Computed values

With HSE06 hybrid DFT, we obtain for CdZn<sub>3</sub>S<sub>3</sub>Se [R3m] ([0001], [11-20] shear strain component = +3%) a theoretical band-gap energy of 2.31 eV.
Calculations on NiAu<sub>2</sub>Ga [Pmmm] with WC yield a theoretical band-gap energy of 0.00 eV.
Calculations on Rb4H3I [Pm-3m] with DFT (PBEsol) yield a theoretical band-gap energy of 2.70 eV.
Calculations on InAlPAs [R3m] (+1% biaxial strain in the (0001) plane, other dimensions held) with DSH yield a theoretical band-gap energy of 1.99 eV.
With DD-r2SCANH, we obtain for SnGe<sub>3</sub>O<sub>4</sub> [P1] ((001)-plane biaxial strain: +1.5%) a theoretical band-gap energy of 2.92 eV.
Calculations on ZrNi<sub>2</sub>Si<sub>2</sub> [I4/mmm] (-2.25% biaxial strain parallel to (110), zero out-of-plane strain) with DFT (PBEsol) yield a theoretical band-gap energy of 0.00 eV.
With HSE06 hybrid DFT, we obtain for Cu2ZnPbS4 [I-42m] (remark: doubtful) a theoretical band-gap energy of 0.29 eV.
Calculations on Ba3Hf2O7 [I4/mmm] with optB86b-vdW yield a theoretical band-gap energy of 3.64 eV.
With DFT-LDA, we obtain for zircon-type lutetium phosphate [I4<sub>1</sub>/amd] a theoretical band-gap energy of 6.13 eV. As measured, it has a band gap of 8.27 eV (approximate value).
With WC, we obtain for Al<sub>6</sub>As<sub>5</sub>Sb [P3m1] ((0001)-plane biaxial strain: +1.5%) a theoretical band-gap energy of 0.63 eV.
Calculations on Be<sub>5</sub>STe<sub>4</sub> [R3m] (+2% biaxial strain parallel to (10-10), zero out-of-plane strain) with HSEsol yield a theoretical band-gap energy of 2.27 eV.
With DFT (PBEsol), we obtain for Mo<sub>2</sub>RuAg [P4mm] a theoretical band-gap energy of 0.00 eV.
With DFT (PBEsol), we obtain for Cs<sub>3</sub>Ag<sub>2</sub>Br [P4/mmm] (lattice fixed to that of Cs<sub>3</sub>Ag<sub>2</sub>I) a theoretical band-gap energy of 0.25 eV.
Calculations on Ba<sub>3</sub>SrH<sub>4</sub>N<sub>4</sub> [Imm2] with HSE06 hybrid DFT yield a theoretical band-gap energy of 2.20 eV.
Calculations on CdIn<sub>2</sub>GeN<sub>4</sub> [I-42m] (lattice fixed to that of ZnIn<sub>2</sub>GeN<sub>4</sub>) with HISS+SOC yield a theoretical band-gap energy of 2.26 eV.
With DFT (PBEsol), we obtain for SrCdF<sub>4</sub> [I4<sub>1</sub>/a] a theoretical band-gap energy of 4.31 eV.
Calculations on Na<sub>2</sub>LiTlI<sub>4</sub> [Cmmm] with HSE06 hybrid DFT yield a theoretical band-gap energy of 3.55 eV.
Calculations on In<sub>3</sub>Al<sub>4</sub>SbAs<sub>6</sub> [Cm] with evGW@r2SCAN yield a theoretical band-gap energy of 1.39 eV.
With TASK, we obtain for CaIn<sub>2</sub>TiO<sub>6</sub> [R3] (at p = 6 GPa) a theoretical band-gap energy of 4.13 eV.
With r2SCAN meta-GGA, we obtain for Hg<sub>2</sub>GeSiAs<sub>4</sub> [I-42m] a theoretical band-gap energy of 0.00 eV.
Calculations on Be3CdS2Se2 [R3m] with HSE06 hybrid DFT yield a theoretical band-gap energy of 2.06 eV.
With mBEEF, we obtain for layered perovskite strontium orthotitanate ([100], [001] shear strain component = +3%) a theoretical band-gap energy of 2.47 eV. In experiments on Sr2TiO4 (I4/mmm), the optical gap is 3.46 eV (from a Tauc plot for an indirect gap, at an unstated temperature, by diffuse reflectance, on a powder).
With HSE06 hybrid DFT, we obtain for Ge<sub>7</sub>STe<sub>6</sub> [R-3m] a theoretical band-gap energy of 0.44 eV.
Calculations on V<sub>4</sub>WRu [Cmmm] ((001)-plane biaxial strain: -3%) with HSE06 hybrid DFT yield a theoretical band-gap energy of 0.00 eV.
With r2SCAN+rVV10, we obtain for Hf3MoSi2 [P2/m] a theoretical band-gap energy of 0.00 eV.
Calculations on Cu<sub>2</sub>InAlSe<sub>4</sub> [I-4] ((001)-plane biaxial strain: +0.75%) with HSE06 hybrid DFT yield a theoretical band-gap energy of 1.48 eV.
Calculations on SnPb5S2Te4 [Cm] with LAK yield a theoretical band-gap energy of 1.04 eV.
Calculations on AgZnIn<sub>2</sub> [Amm2] with HSE06 hybrid DFT yield a theoretical band-gap energy of 0.00 eV.
With vdW-DF3-opt2, we obtain for Sr<sub>2</sub>AlTaO<sub>6</sub> (strontium aluminum tantalate) [R-3] (lattice fixed to that of Ca<sub>2</sub>AlTaO<sub>6</sub>) a theoretical band-gap energy of 3.84 eV.
Calculations on K<sub>2</sub>LiP [R3m] with HSE06 hybrid DFT (remark: doubtful: it relaxed to a cell whose proportions differ from the given one's by over 8%) yield a theoretical band-gap energy of 0.64 eV.
With M08-SO, we obtain for K<sub>2</sub>Li<sub>2</sub>ThO<sub>4</sub> [C2/m] (-2.25% biaxial strain parallel to (001), zero out-of-plane strain) a theoretical band-gap energy of 6.84 eV.
Calculations on chalcopyrite beryllium silicon nitride with GW (G0W0@r2SCAN) yield a theoretical band-gap energy of 5.08 eV.